Calculations on 3R-silver chromite with r2SCAN+U+rVV10 yield a calculated least direct gap of 2.06 eV. In experiments on AgCrO2 (R-3m), the smallest direct gap is 2.9 eV (powder, diffuse reflectance).